Calculated properties

crystal & space group & system & method & remark & result & observed \\
\hline
L12-ordered Fe$_3$Pt & - & - & DFT-r2SCAN & doubtful: it includes the strain energy of another functional's geometry & formation energy -0.2 eV atom⁻¹ & - \\
MnCl$_2$ (manganese(II) chloride) & C2/m & under uniaxial strain of +1% in the [100] direction & rev-vdW-DF2 & - & unit cell dimension a 6.370 Å; b-axis lattice constant 3.638 Å; unit cell dimension c 5.757 Å; theoretical density 3.132 g/cc; mean nearest-neighbour distance 2.520 Å; min. Cl–1NN distance 2.520 Å & unstrained MnCl2 (scacchite, R-3m): density 2.977 g/cm³ (298 K, specific gravity) \\
TaNbO$_5$ & Cm & under biaxial strain of -0.75% in the (001) plane & DFT-r2SCAN & - & average electron effective mass 0.80 m_0 & - \\
AgTe$_2$Se & I4/mmm & under uniaxial strain of -3% in the [001] direction & SevenNet-l3i5 (machine-learned potential) & - & strain energy per atom 7.248 meV per atom; σ (uniaxial, tension positive) -2.954 GPa & - \\
BaNCTeCl & P2$_1$/m & - & DFT-PBE & - & atomic volume 28 Å^3/atom & - \\
ScGa & Pm$\bar{3}$m & - & DFT-PBE & - & computed electronic band gap 0.0 eV & - \\
hexagonal Mg$_2$Ni & P6$_2$22 & under biaxial strain of +2.4% in the (11$\bar{2}$0) plane & DFT-PBE & - & unit cell dimension a 5.271 Å; unit cell dimension c 13.51 Å; theoretical density 3.356 g/cc; mean nearest-neighbour distance 2.659 Å; min. Mg–1NN distance 2.646 Å; distance from Mg to its farthest first-shell neighbor 3.495 Å & unstrained Mg2Ni (Mg2Ni type, P6222): density 3.46 g/cm³; unstrained Mg2Ni (hexagonal, P6222): a = 5.212, c = 13.247 Å \\
ordered Ta$_{0.25}$Nb$_{0.75}$O$_2$ & C2/m & under uniaxial strain of +2% in the [100] direction & DFT-PBE & - & distance from O to its farthest first-shell neighbor 2.091 Å; ⟨ε$_⊥$⟩ -0.803 % & - \\
SmMn2Si2 & I4/mmm & -3% biaxial strain in the (001) plane & DFT-PBEsol & - & electronic density of states near the Fermi level (within about 0.2 eV) 1.950 states/eV per atom; near-E$_F$ spin polarization 74.22 %; maximum site-projected spin moment 5.340 Bohr magnetons; strain energy per atom 15.46 meV per atom; avg. in-plane stress (+ = tension) -6.013 GPa & - \\
CdSnO3 & R32 & - & DFT-PBE & - & formation energy -1.4 eV atom⁻¹ & - \\
TaMoIr$_3$Co$_3$ & Amm2 & - & DFT-r2SCAN & - & electronic density of states near the Fermi level (within about 0.2 eV) 0.682 states/eV per atom & - \\
LaYLu2O6 & Pm & +2% uniaxial strain along [100] & DFT-PBE & - & hole conductivity effective mass (directional harmonic mean) 1.095 m_0; strain energy per atom 1.884 meV per atom; σ (uniaxial, tension positive) 2.290 GPa & - \\
HfZrTi$_2$O$_8$ & P2 & - & PET-OMat-S (machine-learned potential) & - & atomic volume 12 Å^3/atom & - \\
β-tridymite SiO2 & P63/mmc & +4.5% shear strain between [1-100] and [11-20] & DFT-PBEsol & - & average electron effective mass 0.59 m_0 & SiO2 (amorphous): electron mass 0.5 m_e (film, tunnelling effective mass, thermally grown thin oxide, Fowler-Nordheim tunnelling) \\
Sr$_2$ScTaO$_6$ & Amm2 & - & mBJ & doubtful & average electron effective mass 0.59 m_0 & - \\
CoFe & Cmmm & - & DFT-PBEsol & - & net magnetic moment μ 2.2 μB/atom & CoFe (ordered CsCl type, Pm-3m): saturation moment per atom 2.5 μB (298 K, atomically ordered, approximate value) \\
ordered Si$_{0.5}$Ge$_{0.5}$ & Imm2 & under biaxial strain of +1% in the (001) plane & B3PW91 & - & computed lowest direct band-gap energy E$_{dir}$ 1.139 eV & - \\
SrSnS$_3$ & R3m & - & GLLB-SC & - & average electron effective mass 0.27 m_0 & - \\
GeSi3O8 & P2/m & -2.4% uniaxial strain along [100], other dimensions held & DFT-PBEsol & - & hole conductivity effective mass (directional harmonic mean) 1.232 m_0; strain energy per atom 6.456 meV per atom; σ (uniaxial, tension positive) -9.904 GPa & - \\
NbWSe$_3$Te & P3m1 & - & r²SCAN+rVV10 & - & electronic density of states near the Fermi level (within about 0.2 eV) 0.541 states/eV per atom & - \\
Ca$_2$SrP$_2$O$_8$ & R$\bar{3}$m & - & PBEsol+D3(BJ) & - & atomic volume 11 Å^3/atom & - \\
MgRuAs$_2$ & R3m & - & DFT (LDA) & - & computed electronic band gap 0.0 eV & - \\
TiCoCuAg & P4mm & - & DFT-PBEsol & - & theoretical density 8.575 g/cc; mean nearest-neighbour distance 2.517 Å; unit cell dimension a 3.046 Å; unit cell dimension c 5.808 Å; mean distance d$_{avg}$ of the 13 nearest atoms from the Ag site 2.797 Å & - \\
CdB2ZrO6 & R-3 & +2% biaxial strain in the (0001) plane, other dimensions held & rVV10 & - & hole conductivity effective mass (directional harmonic mean) 1.305 m_0 & - \\
HfZrS4 & - & sheet, on the lattice of HfTiS4 & DFT-r2SCAN & - & electron affinity χ 5.4 eV & - \\
CuAu-ordered Al$_{0.5}$Ga$_{0.5}$N & - & - & DFT-PBEsol & - & static relative permittivity 9 & - \\
zinc-blende gallium nitride & - & - & DFT-r2SCAN & - & atomic volume 11 Å^3/atom & GaN (P63mc): volume 11.52 Å³/atom (diffraction) \\
ZnS (zinc sulfide) & P3m1 & under biaxial strain of +1.2% in the (0001) plane & DFT-PBE & - & computed lowest direct band-gap energy E$_{dir}$ 1.895 eV & unstrained ZnS (sphalerite, F-43m): band gap 3.6 eV \\
MgMn5S3Se3 & P3m1 & -3% biaxial strain in the (10-10) plane & MACE-MPA-0 (machine-learned potential) & - & strain energy per atom 7.620 meV per atom; avg. in-plane stress (+ = tension) -1.643 GPa & - \\
HfCo$_2$ & Fd$\bar{3}$m & - & DFT-PBE & - & electronic density of states near the Fermi level (within about 0.2 eV) 1.341 states/eV per atom; maximum site-projected spin moment 0.006 Bohr magnetons; near-E$_F$ spin polarization -39.60 % & - \\
Mg$_2$SnGeO$_6$ & R3 & - & SevenNet-0 (machine-learned potential) & - & polycrystalline shear modulus in the Voigt-Reuss-Hill approximation 71.62 GPa; E$_{Hill}$ 185.2 GPa; elastic stiffness c11 285.5 GPa; elastic stiffness c12 125.2 GPa; elastic stiffness c13 80.73 GPa; elastic stiffness c33 220.2 GPa & - \\
wurtzite indium arsenide & P6$_3$mc & under biaxial strain of +0.5% in the (11$\bar{2}$0) plane & DFT-PBEsol & - & atomic volume 28 Å^3/atom & unstrained InAs (F-43m): volume 27.79 Å³/atom (diffraction) \\